PET-OMat-S (machine-learned potential) predicts that Ga2NSb (Pmc21) (+1.2% uniaxial strain along [100]) has a strain-induced change in total energy of 0.418 meV per atom and a uniaxial stress (tension positive) of 0.554 GPa.
MACE-MPA-0 (machine-learned potential) gives MgTiGa2 (P4/mmm, tetragonal) a mean atomic volume of 16.4 Å3/atom.
r2SCAN gives IrPtAl2 (P4/mmm, tetragonal) (remark: without LO-TO splitting) a highest Γ-point phonon frequency of 333 1/cm.
HSE06 predicts that PdP2O6 (Pmna, orthorhombic) (+3% uniaxial strain along [100]) has a computed VBM–CBM gap of 3.93 eV.
HSE06 gives ScRuNiIn (F-43m, cubic) an electronic density of states near the Fermi level (within about 0.2 eV) of 0.239 states/eV per atom, a mean Fermi speed of 4.505 10⁵ m/s, a G_Hill of 75.40 GPa, an E_VRH of 194.1 GPa, a second-order elastic constant C11 of 229.9 GPa and a second-order elastic constant C12 of 112.5 GPa.
PBEsol predicts that Mn6GaSn2Si3 (Cmmm, orthorhombic) (at 16 GPa) (remark: without LO-TO splitting) has a highest Γ-point phonon frequency of 416 1/cm.
r2SCAN gives MgMnPt2 (Pmmm, orthorhombic) (at 3 GPa) an electronic density of states near the Fermi level (within about 0.4 eV) of 0.287 states/eV per atom, a highest Gamma-point phonon wavenumber of the calculated cell of 310.4 1/cm and a largest local magnetic moment (spin contribution) of 4.179 Bohr magnetons.
PBEsol predicts that Ni3Cu2Pt (C2/m) has a ΔE_mix vs. R-3m NiPt and R-3m NiCu of -6.457 meV per atom, a Poisson's ratio νH in the Hill approximation of 0.336, a longitudinal acoustic velocity (polycrystalline average) of 5.189 km s⁻¹, a transverse wave speed cT in a polycrystalline solid of 2.580 km s⁻¹ and an elastic-constant Debye temperature TD of 381.2 K.
HSE06 gives NaAgSe (F-43m, cubic) a mean atomic volume of 23.2 Å3/atom.
r2SCAN predicts that NiTe (R-3m, rhombohedral) (+2% uniaxial strain along [1-100]) has an electronic density of states near the Fermi level (within about 0.2 eV) of 0.665 states/eV per atom and a mean Fermi speed of 5.137 10⁵ m/s.
r2SCAN predicts that Na2HgSiSeTe3 (Cm) has an electron band mass of 0.16 m_0.
MACE-MPA-0 (machine-learned potential) gives NbFeCoSi (F-43m, cubic) a G_Hill of 73.41 GPa, an E_VRH of 202.9 GPa, a second-order elastic constant C11 of 346.4 GPa, a second-order elastic constant C12 of 256.6 GPa, a second-order elastic constant C44 of 102.0 GPa and a Poisson's ratio νH in the Hill approximation of 0.382.
r2SCAN gives Ga3AlN2As2 (Cm) (remark: without LO-TO splitting) a highest Γ-point phonon frequency of 563 1/cm.
r2SCAN gives 2H-BaNiO3 (P6_3/mmc, hexagonal) (+3% biaxial strain in the (0001) plane) a strain-induced change in total energy of 15.44 meV per atom and an average in-plane stress (tensile positive) of 5.844 GPa.
r2SCAN predicts that InMnP (P4/nmm) has a volumetric mass density of 6.936 g/cm³, an avg. NN distance rNN of 2.455 angstrom, a cell parameter a of 4.000 angstrom, a lattice parameter c of 6.007 angstrom and an In-site bond length averaged over the 9 nearest neighbours of 2.949 angstrom.
r²SCAN+SOC predicts that Mg2NbZn3 (P4/mmm, tetragonal) has a mean atomic volume of 16.5 Å3/atom.
PBEsol gives SnSi5 (C2/m, monoclinic) (remark: doubtful: the gap is so narrow that the bands may be inverted) an electron band mass of 0.27 m_0.
rVV10 gives Li2TeIBr5 (Cm) (-2% uniaxial strain along [100]) a mean atomic volume of 28.8 Å3/atom.
PET-MAD-S 1.6+D3(BJ) (machine-learned potential) gives layered LiNbO2 (+3% uniaxial strain along [11-20]) a mean atomic volume of 9.6 Å3/atom. As measured, unstrained LiNbO2 (P63/mmc) has a volume of 9.66 Å³/atom (diffraction).
PBEsol gives TiMoPtAl5 (Pmm2) a lowest optical phonon frequency at Γ (imaginary shown as negative) of 99.25 1/cm, an electron-phonon mass enhancement parameter λ of 0.679 and an electron mean free path at 300 K of 3.313 nm.
OFR2 gives rock salt CaO a formation energy per atom of -3.05 eV atom⁻¹. In the lab, it shows a formation enthalpy of -636 kJ/mol (298 K).
PBEsol gives Cu2CoSiSe4 (Fmm2, orthorhombic) a net spin moment of 0.00 μ_B/atom.
PBEsol gives Ba2Ag2O3 (C2/m, monoclinic) a G_Hill of 17.36 GPa, an E_VRH of 46.67 GPa, a highest Gamma-point phonon wavenumber of the calculated cell of 612.4 1/cm, a Poisson's ratio νH in the Hill approximation of 0.345, a longitudinal acoustic velocity (polycrystalline average) of 3.556 km s⁻¹ and a transverse wave speed cT in a polycrystalline solid of 1.731 km s⁻¹.
r²SCAN+rVV10 gives NiRhCo8 (P4/m, tetragonal) a mean atomic volume of 11.1 Å3/atom.
PBEsol gives KRhS2 (P-3m1, trigonal) (remark: doubtful) a direction-averaged optical dielectric constant of 9.897 and a directionally averaged long-wavelength refractive index of 3.146.
r²SCAN+D3(BJ) gives SiCl3 (R-3, rhombohedral) (at 2 GPa) a lowest optical phonon frequency at Γ (imaginary shown as negative) of 51.01 1/cm.
SOGGA gives CuLa2N2 (I4/mmm) an electronic density of states near the Fermi level (within about 0.2 eV) of 0.318 states/eV per atom.
PBEsol gives Al3PAsSb (Cm, monoclinic) (remark: without LO-TO splitting) a highest Γ-point phonon frequency of 413 1/cm.
DD-r²SCANH predicts that AgGaS2 (P3m1, trigonal) has a computed VBM–CBM gap of 1.93 eV. As measured, AgGaS2 (I-42d) has a band gap of 2.7 eV (77 K, photoluminescence excitation).
BEEF-vdW predicts that C2HgN2Te2 (P2_1/c, monoclinic) has a computed minimum vertical band gap of 1.714 eV.
PBEsol predicts that BaAl2O4 (C2) has an average bond length from Ba to its 5 closest atoms of 2.853 angstrom.
PET-MAD-S 1.6 (machine-learned potential) predicts that Li2GaF5 (P4/mmm, tetragonal) (remark: without LO-TO splitting) has a highest Γ-point phonon frequency of 711 1/cm.